{"compound": "KNi2S2", "space_group": "P-3m1", "method": "DFT-r2SCAN", "G [GPa]": 33, "tensile modulus [GPa]": 85}
{"compound": "TiNbN2", "space_group": "P4/mmm, #123", "method": "DFT-r2SCAN", "G [GPa]": 173, "tensile modulus [GPa]": 437}
{"compound": "Nb7Si8O28(AsO4)", "space_group": "Fmm2, #42", "method": "DFT-r2SCAN", "G [GPa]": 88, "tensile modulus [GPa]": 230}
{"compound": "La2Au6Sn", "space_group": "P-3m1, #164", "method": "DFT-r2SCAN", "G [GPa]": 19, "tensile modulus [GPa]": 53}
{"compound": "Tl2ZrTe3", "space_group": "P21/m", "method": "r²SCAN+rVV10", "G [GPa]": 17, "tensile modulus [GPa]": 43}
{"compound": "rock-salt lanthanum monotelluride", "method": "DFT (LDA)", "G [GPa]": 25, "tensile modulus [GPa]": 67}
{"compound": "PdInSb", "space_group": "P4_2/mmc, #131", "method": "r²SCAN+rVV10", "G [GPa]": 24, "tensile modulus [GPa]": 66}
{"compound": "μ-Ta6Fe7", "lab value": "Young's modulus = 269 GPa (nanoindentation)", "method": "DFT-r2SCAN", "G [GPa]": 103, "tensile modulus [GPa]": 261}
{"compound": "Ca3Ga2O6", "space_group": "I4/mmm, #139", "method": "DFT-PBEsol", "G [GPa]": 44, "tensile modulus [GPa]": 120}
{"compound": "MnGa4", "space_group": "Im-3m, #229", "method": "r²SCAN+rVV10", "G [GPa]": 70, "tensile modulus [GPa]": 168}
{"compound": "Hf2CoCuSn2", "space_group": "P3m1", "method": "DFT-r2SCAN", "G [GPa]": 72, "tensile modulus [GPa]": 182}
{"compound": "platinum monogermanide", "space_group": "P6_3/mmc, #194", "method": "DFT-r2SCAN", "G [GPa]": 50, "tensile modulus [GPa]": 137}
{"compound": "Hf2TaMn3", "space_group": "P4/mmm", "method": "DFT-r2SCAN", "G [GPa]": 81, "tensile modulus [GPa]": 207}
{"compound": "Pd5Si", "space_group": "C2/m", "method": "DFT-PBEsol", "G [GPa]": 55, "tensile modulus [GPa]": 151}
{"compound": "Hf5N2", "space_group": "C2/c, #15", "method": "DFT-r2SCAN", "G [GPa]": 88, "tensile modulus [GPa]": 226}
{"compound": "Mn2SiS4", "space_group": "Pnma, #62", "method": "DFT-PBEsol", "G [GPa]": 32, "tensile modulus [GPa]": 80}
{"compound": "YbSn", "space_group": "P4/mmm, #123", "method": "DFT-r2SCAN", "G [GPa]": 30, "tensile modulus [GPa]": 75}
{"compound": "Na2TeO4", "space_group": "Pbcn", "method": "DFT-r2SCAN", "G [GPa]": 35, "tensile modulus [GPa]": 90}
{"compound": "ordered Ga0.5Al0.5O", "space_group": "R-3m, #166", "method": "r²SCAN+rVV10", "G [GPa]": 135, "tensile modulus [GPa]": 325}
{"compound": "Ba4BiAsO", "space_group": "I4mm, #107", "method": "r²SCAN+rVV10", "G [GPa]": 20, "tensile modulus [GPa]": 51}
{"compound": "ErCuGe", "space_group": "P6_3mc, #186", "method": "DFT-PBEsol", "G [GPa]": 68, "tensile modulus [GPa]": 167}
{"compound": "CeCo9Si4", "space_group": "I4/mcm, #140", "method": "DFT-r2SCAN", "G [GPa]": 68, "tensile modulus [GPa]": 184}
{"compound": "In11GaW12O48", "space_group": "Cmmm, #65", "method": "r²SCAN+U", "G [GPa]": 93, "tensile modulus [GPa]": 245}
{"compound": "Pb16CrZr15O48", "space_group": "P1, #1", "method": "DFT-r2SCAN", "G [GPa]": 50, "tensile modulus [GPa]": 126}
{"compound": "Mg2RuZn3", "space_group": "R-3m, #166", "method": "DFT-r2SCAN", "G [GPa]": 49, "tensile modulus [GPa]": 127}
{"compound": "Fe3Ir5", "space_group": "Cmmm, #65", "method": "DFT-r2SCAN", "G [GPa]": 140, "tensile modulus [GPa]": 359}
{"compound": "Rb2Pd3S4", "space_group": "Fddd, #70", "method": "DFT-r2SCAN", "G [GPa]": 11, "tensile modulus [GPa]": 29}
{"compound": "Hg2Mo2O7", "space_group": "P2/c, #13", "method": "DFT-r2SCAN", "G [GPa]": 26, "tensile modulus [GPa]": 68}
{"compound": "Ag2HgGeS4", "space_group": "I-42m, #121", "method": "DFT-r2SCAN", "G [GPa]": 16, "tensile modulus [GPa]": 44}
{"compound": "MgZn2O3", "space_group": "Immm, #71", "method": "DFT-r2SCAN", "G [GPa]": 90, "tensile modulus [GPa]": 231}
{"compound": "NaAlSe2", "space_group": "I4/mcm, #140", "method": "r²SCAN+rVV10", "G [GPa]": 16, "tensile modulus [GPa]": 41}
{"compound": "BaNiGe", "space_group": "Pnma, #62", "method": "DFT (LDA)", "G [GPa]": 23, "tensile modulus [GPa]": 61}